Computed values

Q: What does HISS give for SnGa₂Ca(001) (Pnma) (t_film = 11.3 Å) (remark: doubtful)?
A: The density of states within about 0.2 eV of the Fermi energy is 0.330 states/eV per atom.

Task: estimate the HSE result for Sn₂Co₄ScGe₄(001) (I4̄2m) (t_film = 4.1 Å).
Answer: E_vac − E_F 4.91 eV

Task: estimate the r²SCAN result for Al₃RhY₃Ge₂ (P6̄2m).
Answer: density of states within about 0.4 eV of the Fermi energy 0.283 states/eV per atom

Q: What does r2SCAN+SOC give for La replacing Sc (LaSc) in Ir₇Sc₄Ge₆ (Im3̄m) (1/8 substitution)?
A: The substitution energy is 0.93 eV.

Q: What does HSE give for Ba₂SO₅ (C2)?
A: The average distance from O to the nearest atom is 1.497 Å and the average distance from S to the nearest atom is 1.583 Å.

Q: What does HISS give for Al₃Rh₂Fe(110) (P4/mmm) (t_film = 8.3 Å) (remark: doubtful: it includes the strain energy of another functional's geometry)?
A: The γ_surf is 1.59 J/m2.

Q: What does OFR2 give for a neutral Ni interstitial in Ni2AuInSb (P3m1) (45-atom cell, from the pure elements) (remark: doubtful: it includes the strain energy of another functional's geometry)?
A: The formation energy is 0.13 eV.

Q: What does HSE give for Ca₂AsI(112̄0) (R3̄m) (t_film = 4.3 Å)?
A: The EA is 2.31 eV.

Q: What does r2SCAN+D3(BJ) give for a neutral vacant vanadium site (Va_V) in TaVO₄ (P2/c) (24 atoms per supercell, pure elements as reference)?
A: The formation energy is 5.27 eV.

Q: What does GGA-PBEsol give for Ag3TeSe3F (R3m)?
A: The m_e* is 0.32 mₑ.

Task: estimate the r2SCAN+D3(BJ) result for ZrLa₂MgO₆ (P2₁/c).
Answer: mean atomic volume 13.1 Å^3/atom

Q: What does LDA give for a (001) film of CoSe2 (about 10 Å thick, with S for the outermost Se)?
A: The density of states within about 0.2 eV of the Fermi energy is 0.763 states/eV per atom, the spin polarization near the Fermi level is -13.94 % and the maximum spin magnetic moment on a single atom is 0.530 Bohr magnetons.

Q: What does SCAN+rVV10 give for an atomically thin sheet of Bi₅SbSe₃Te₆ (Cm) (2L)?
A: The computed minimum vertical band gap is 0.570 eV.

Q: What does GGA-PBEsol give for PtTa₅ (C2/m)?
A: The density of states within about 0.2 eV of the Fermi energy is 0.660 states/eV per atom.

Q: What does GGA-PBEsol give for Ni₄Fe₅Mn(110) (P4mm) (t_film = 5.2 Å)?
A: The E_vac − E_F is 4.64 eV.

Q: What does vdW-DF2 give for A-type Y₂O₃?
A: The computed largest E_g near the Fermi energy is 4.225 eV and the computed E_gap (HOMO-LUMO) is 4.225 eV.
When Y2O3 (bixbyite, Ia-3) is measured, the band gap is 5.5 eV.

Q: What does HSE give for V₂Ta₂CN₃(112̄0) (P3m1) (t_film = 4.7 Å)?
A: The computed band gap is 0.00 eV.

Q: What does GGA-PBEsol give for Zn₂Fr₂Te₃(010) (C2/m) (t_film = 6.7 Å) (remark: doubtful: the cell's symmetry or starting geometry may have kept it from a lower structure)?
A: The computed band gap is 1.39 eV.

Task: estimate the GGA-PBEsol result for Li2SrAg2P2 (R-3m).
Answer: mean atomic volume 17.8 Å^3/atom

Q: What does GW (G0W0 from PBEsol) give for ordered In₀.₂₅Al₀.₇₅P (R3m)?
A: The computed largest E_g near the Fermi energy is 1.708 eV and the computed E_gap (HOMO-LUMO) is 1.708 eV.

Task: estimate the MACE-MPA-0 (machine-learned potential) result for CoIr₃(112̄0) (P6̄m2) (t_film = 4.0 Å).
Answer: γ_surf 2.61 J/m2

Task: estimate the HSE result for LiI (Fm-3m).
Answer: lattice parameter a 5.984 Å, ρ_calc 4.149 g/cc, avg. NN distance r_NN 2.992 Å and smallest interatomic separation 2.992 Å
Experiment gives it a = 6.012 Å (300 K) and a density of 4.08 g/cm³ (theoretical density).

Task: estimate the LDA result for Zn₃YMg₃(0001) (P6₃/m) (t_film = 4.5 Å) (remark: doubtful).
Answer: density of states within about 0.2 eV of the Fermi energy 0.483 states/eV per atom

Q: What does r2SCAN+rVV10 give for Co replacing Ga (CoGa) in Ga₂S₃ (I4₁md) (1/16 substitution) (remark: doubtful)?
A: The substitution energy is 2.11 eV.

Task: estimate the r²SCAN result for substitutional Se (SeAt) in a sheet of At (1/32 substitution).
Answer: EA 5.80 eV

Task: estimate the LDA result for a neutral Hg self-interstitial (Hgᵢ) in ordered Cd₀.₂Hg₀.₂Zn₀.₆Te (P1) (30 atoms per supercell, pure elements as reference) (remark: doubtful: it includes the strain energy of another functional's geometry).
Answer: formation energy 1.38 eV

Task: estimate the SevenNet-l3i5 (machine-learned potential) result for Sr replacing La (SrLa) in In₆YLa (P4/mmm) (1/4 substitution).
Answer: substitution energy 0.73 eV

Task: estimate the GGA-PBEsol result for a neutral vacant Cd site (VCd) (site 2 of 7) in ordered Cd₀.₈₇₅Hg₀.₁₂₅Se₀.₈₇₅Te₀.₁₂₅ (Cm) (32 atoms per supercell, pure elements as reference).
Answer: formation energy 3.09 eV

Q: What does HSE give for the (100) surface of CaRh2GaGe (P4/nmm) (8.3 Å film) (remark: doubtful: it includes the strain energy of another functional's geometry)?
A: The γ_surf is 1.32 J/m2.

Q: What does r2SCAN+rVV10 give for Ni₂Si (Fm3̄m)?
A: The density of states within about 0.2 eV of the Fermi energy is 0.670 states/eV per atom and the average Fermi velocity is 4.415 10⁵ m/s.

Task: estimate the HISS result for BeMg₁₅C₃₂ (Immm).
Answer: computed largest E_g near the Fermi energy 4.261 eV and computed E_gap (HOMO-LUMO) 4.261 eV

Task: estimate the LDA result for FeIr4Co3 (I4/mmm).
Answer: density of states within about 0.4 eV of the Fermi energy 1.444 states/eV per atom, spin polarization near the Fermi level -0.16 % and maximum spin magnetic moment on a single atom 2.329 Bohr magnetons